Computed values

HSE06 predicts that the rock-salt aluminum nitride(110) surface (21.5 Å thick film) has a theoretical min. direct gap of 2.491 eV. In experiments on AlN (F-43m), the smallest direct gap is 5.93 eV (film, spectroscopic ellipsometry). LDA predicts that the (001) surface of Mo2CoS4 [C2/m] (10.8 Å film) has a density of states within about 0.2 eV of the Fermi energy of 0.760 states/eV per atom. PBEsol+D3 gives the rhombohedral Al4GaP5(11-20) surface [No. 160] (5.8 Å thick film) an ionization potential of 5.40 eV. MACE-MPA-0+D3(BJ) (machine-learned potential) predicts that a nanosheet of CdI2-type tin diselenide (layer count 3) has a cleavage energy Ecl of 0.39 J m-2. SevenNet-0+D3(BJ) (machine-learned potential) predicts that monoclinic Nb2Y5LaO14 [No. 12] has a volume per atom of 13.4 Å³/atom. PBEsol gives orthorhombic Nb2Ta2SiN2 [No. 22] a density of states within about 0.4 eV of the Fermi energy of 0.504 states/eV per atom. PBE predicts that Ba2ZrTiO6 [Fm-3m] (remark: doubtful: the cell and its end members may not have kept one structure) has a mixing energy relative to BaZrO3 and BaTiO3 in the Pm-3m structure of -2.589 meV atom⁻¹. PBE+D3(BJ) gives a neutral hydrogen interstitial defect (H_i) in α-lithium aluminate [No. 166] (28-atom simulation cell) a total spin moment per cell of 1 μB and a highest spin moment of any atom of 0.446 μB. AM05 gives a selenium substitutional on sulfur (SeS) in cattierite (cobalt disulfide) (with 12.5% selenium) a density of states within about 0.4 eV of the Fermi energy of 0.737 states/eV per atom, a degree of spin polarisation around EF of 2.24 % and a highest spin moment of any atom of 0.253 μB. PBEsol predicts that Cd substituting for In (site 2 of 4) in In4Ga2P3Sb3 [Pmm2] (12.5% Cd) (remark: doubtful) has a total spin moment per cell of 0.259 μB and a highest spin moment of any atom of 0.048 μB. PBE gives PdTaNbS6 [Cm] a density of states within about 0.4 eV of the Fermi energy of 0.144 states/eV per atom. MACE-MPA-0 (machine-learned potential) predicts that a neutral O vacancy (next to 3 Si) in SnSi3O8 [Cmmm] (24-atom cell, from the pure elements) has a defect formation enthalpy ΔHf of 6.47 eV. PET-OMat-S (machine-learned potential) predicts that monoclinic VMnSi2 [No. 4] has a lowest zone-center optical phonon frequency (negative if imaginary) of 163.3 cm^-1. r2SCAN+D3(BJ) predicts that CdI2-type hafnium disulfide has a volume per atom of 22.4 Å³/atom. r²SCAN gives a neutral titanium vacancy (VTi) in MAX-phase AlTi2N (32-atom simulation cell) a density of states within about 0.4 eV of the Fermi energy of 0.409 states/eV per atom. SevenNet-l3i5 (machine-learned potential) predicts that monoclinic Ni2PSbS2 [No. 4] has a Voigt–Reuss–Hill shear modulus of 30.76 GPa, a modulus of elasticity (Hill average) of 82.13 GPa and a max. Γ phonon freq. (computed cell) of 425.1 cm^-1. PBEsol gives orthorhombic V3Nb2TaN6 [No. 38] a ΔEf of -1.29 eV atom⁻¹. LDA gives an indium substitutional on zinc (InZn) in cubic ZnPdBe4 [No. 216] (on 1 of 4 sublattice sites) a density of states within about 0.4 eV of the Fermi energy of 0.145 states/eV per atom. LDA gives tetragonal Ga2PN [No. 115] a mixing energy relative to GaP and GaN in the F-43m structure of 247.4 meV atom⁻¹. PBEsol predicts that an antimony substitutional on zinc (SbZn) (6-fold site) in tetragonal zinc orthotitanate (on 1 of 8 sublattice sites) (remark: doubtful) has a theoretical maximum bandgap in the neighbourhood of the Fermi energy of 0.759 eV. As measured, undoped Zn2TiO4 (cubic inverse spinel, Fd-3m) has an optical gap of 3.44 eV (direct Tauc plot, phase assigned within multiphase powder, diffuse reflectance Tauc plot). r²SCAN gives tetragonal PbPd2Lu2 [No. 127] a ΔEf of -0.87 eV atom⁻¹. PBE+D4 predicts that the (11-20) surface of Li4SSe [R-3m] (10.4 Å film) has an E_surf of 0.61 J m-2. rev-vdW-DF2 gives α-germanium monosulfide a cell length a of 10.59 angstrom, a cell parameter along the b axis of 3.672 angstrom, a c-axis lattice parameter of 4.306 angstrom, a density of 4.155 g/cm^3, a mean NN distance of 2.453 angstrom and an average layer-to-layer distance of 5.292 angstrom. Measurements on it find a = 10.494, b = 3.642, c = 4.305 Å (orthorhombic layered, single crystal, 300 K, single-crystal XRD, on the paper's own axes) and a density of 4.24 g/cm³ (orthorhombic). PBEsol predicts that the monoclinic PtPdTe2(001) surface [No. 12] (13.6 Å thick film) has a density of states within about 0.2 eV of the Fermi energy of 0.635 states/eV per atom. r2SCAN+D3(BJ) gives the (100) surface of alpha-MgH2 [P42/mnm] (13.5 Å film) an ionization potential of 6.42 eV. PET-OMAD-S (machine-learned potential) gives the (100) surface of W2MoGe2Si4 [Fmm2] (9.2 Å film) an E_surf of 1.98 J m-2. PBE predicts that a neutral aluminum vacancy (VAl) (next to 4 Pt and 4 Rh) in tetragonal Al3PtCoRh [No. 99] (24-atom simulation cell) has an average outward displacement of the defect's nearest neighbors of -0.012 angstrom and a maximum host-atom displacement of 0.069 angstrom. PBEsol gives cubic TlLi3Se3 [No. 221] a volume per atom of 23.9 Å³/atom. LDA gives orthorhombic NiCoHf3Si3 [No. 36] (remark: doubtful: it includes the strain energy of another functional's geometry) a ΔEf of -0.93 eV atom⁻¹. PBE gives the (010) surface of Mo3Al [Immm] (4.4 Å film) an E_vac − EF of 4.70 eV. r2SCAN+D3(BJ) gives a nanosheet of monoclinic Sn3TaSe8 [No. 12] (number of layers: 1) an E_vac − EF of 5.61 eV. PBEsol predicts that the rhombohedral CdPbTe2(11-20) surface [No. 166] (4.4 Å thick film) has a mean NN distance of 2.833 angstrom, a slab thickness between the outermost nuclei of 2.465 angstrom and a smallest interatomic separation of 2.786 angstrom.